crystal & symmetry & system & method & remark & result & expt. \\
\hline
Heusler NbNi2Sn & - & - & PBEsol & - & energy of formation -0.2 eV per atom & - \\
SbTaO4 & I41/a & - & LDA & doubtful: it includes the strain energy of another functional's geometry & energy of formation -2.4 eV per atom & - \\
Ti6ZnSn & Pm-3 & - & PBEsol & - & bulk modulus 122 GPa & - \\
cubic BaTiO3 & Pm-3m & - & HSE06 & - & calculated band gap 3.3 eV & band gap 3.41 eV (thermal gap from high-temperature equilibrium conductivity (above 600 C), conductivity minimum vs PO2) \\
PbHg4Se2Te3 & I-4m2, #119 & - & N12 & - & energy of formation -0.1 eV per atom & - \\
HfPdCuSi2 & I-4m2, #119 & - & HSE12s+SOC & - & calculated band gap 0.0 eV & - \\
MgSiO3 & C2/m & - & rigid-ion Morse (force field) & - & volume 10 Å³ per atom & MgSiO3 (Pbca): volume 10.42 Å³/atom (diffraction) \\
chalcopyrite cadmium germanium arsenide & - & P = 2 GPa & r2SCAN & without LO-TO splitting & top optical phonon 273 cm⁻¹ & CdGeAs2 (I-42d) at ambient pressure: highest zone-centre phonon 273.7 cm⁻¹ (room-temperature micro-Raman) \\
ScInCdAl & Pmmm, #47 & - & HSE06 & - & lowest optical phonon at the zone centre (negative if imaginary) 83.90 cm⁻¹ & - \\
LuZnAsO & R-3m, #166 & - & MACE-MPA-0 (machine-learned potential) & without LO-TO splitting & top optical phonon 453 cm⁻¹ & - \\
ZnN6 & C2, #5 & under biaxial strain of -2.4% in the (001) plane & PBEsol & without LO-TO splitting & top optical phonon 2231 cm⁻¹ & - \\
Ni2CuGa & P4/mmm, #123 & +2.25% [110]/[001] shear strain & PET-OMat-S (machine-learned potential) & - & energy relative to the unstrained cell 1.942 meV/atom; shear stress 2.369 GPa & - \\
NbZn & P4/mmm, #123 & - & HSE06 & without LO-TO splitting & top optical phonon 248 cm⁻¹ & - \\
InBN2 & P-4m2, #115 & - & PBEsol & - & mean electron mass 0.16 electron masses & - \\
Ga3Al2NSb4 & R3m, #160 & - & HISS & - & volume 25 Å³ per atom & - \\
Fe5Ni & P4/mmm, #123 & [001] axis strained uniaxially by -3% & HSE06 & not the ground state & volume 12 Å³ per atom & - \\